| formula | space group | system | theory | remark | computed E_gap [eV] | expt. |
|---|---|---|---|---|---|---|
| Cd2S2SeZn | Imm2 | (0 1 0) surface plane, 12.2 Å thick | SCAN | - | 1.9 | - |
| K4Ag2NbVS8 | F222 | - | revPBE | - | 1.5 | - |
| InN3Sc2 | P4/mmm | - | HSEsol | - | 1.2 | - |
| 2H-AsGa | - | (11-20) surface plane, 6.1 Å thick | PBE0@PBE | - | 2.2 | bulk AsGa (phase not stated): band gap 1.43 eV (near room temperature) |
| InP | - | - | PBEsol | - | 0.6 | band gap 1.35 eV (cubic (-43m)) |
| ordered TaTe0.5SeS0.5 | P3m1 | - | LDA | - | 0.0 | - |
| FeGa2Pt | P4/mmm | (1 1 0) surface plane, 8.4 Å thick | PW91 | doubtful | 0.0 | - |
| SrCaPCl | P4/mmm | (110) surface, 6.1 Å film | PBEsol | - | 1.0 | - |
| rock-salt YN | Fm-3m | (001) surface, 9.8 Å film | PBE | - | 0.3 | bulk YN (Fm-3m): band gap 1.5 eV |
| InAl2P3 | P3m1 | - | HSEsol | - | 1.9 | - |
| ordered WSe1.5S0.5 | Cm | nanosheet, 2L | HSE06@PBE | - | 1.8 | - |
| Sn2SeTe | R-3m | (11-20) surface, 8.6 Å film | HSE06 | - | 0.9 | - |
| HfN2W | P-6m2 | (11-20) surface plane, 7.4 Å thick | PBE | - | 0.0 | - |
| BiSb7Te3Se3 | Cm | - | LDA | - | 0.0 | - |
| Ba2Cl3F | Pmc21 | - | PBE+D3(BJ) | - | 5.3 | - |
| ordered Ge0.875Si0.125 | C2/m | (0 0 1) surface plane, H-passivated thin film, t = 8.0 Å | HSE06@PBE | - | 1.7 | - |
| C5GeSi5Sn | Cm | - | PBEsol | - | 0.0 | - |
| GaS | R-3m | nanosheet, 3L | HSE06@PBE | - | 2.7 | GaS (3-layer polytype, R-3m): band gap 2.55 eV (film, room-temperature photoluminescence) |
| AlN | - | - | HSE06@PBE | - | 5.4 | band gap 6.2 eV (2H, direct) |
| P2Zn | - | (001)-oriented slab, roughly 14 Å in thickness, outermost P sites occupied by Sb | PBE0@PBE | - | 2.6 | - |
| CoFe | - | (010)-oriented slab, approx. thickness: 12 Å, orientation: {110} (parent cubic basis) | LDA | - | 0.0 | - |
| In2Al5Ga3N10 | Pm | - | PBEsol | - | 1.3 | - |
| Co2NiPt | Cmmm | - | PBEsol | - | 0.0 | - |
| ordered Cd0.5Zn0.125Hg0.375Se | Cm | - | HSE06 | - | 0.8 | - |
| BiSbTe3 | R3m | nanosheet, 2L | HSE06@PBE | - | 0.7 | - |
| Hf2Sn2Se3S5 | Cm | - | HSEsol | doubtful: the step to a band edge, which was taken from another method's bands, may not hold here | 0.0 | - |
| SbSn | P4/mmm | (1 0 0) surface plane, 9.3 Å thick | PBE | - | 0.0 | bulk SbSn (alloy, R-3m): band gap 0 eV (metallic, no gap) |
| ordered Ga0.5Al0.5N | - | (110)-oriented slab, approx. thickness: 8 Å, orientation: {100} (parent cubic basis) | WC | - | 1.0 | - |
| CsInTe3 | P21/c | (0 1 0) surface plane, 13.3 Å thick | HSE06@PBE | - | 1.8 | - |
| ordered Al0.5Ga0.5BAs2 | P-42m | - | GW (G0W0 from PBE) | - | 1.2 | - |
| MnTe | P63/mmc | (11-20) surface plane, 6.2 Å thick | HSEsol | not the ground state | 0.0 | MnTe (P63/mmc): band gap 1.3 eV (roughly, an indirect gap, at liquid-helium temperature, on a bulk sample) |
| Al2AsSb | P3m1 | (11-20) surface, 10.4 Å film | HSE06@PBE | - | 1.6 | - |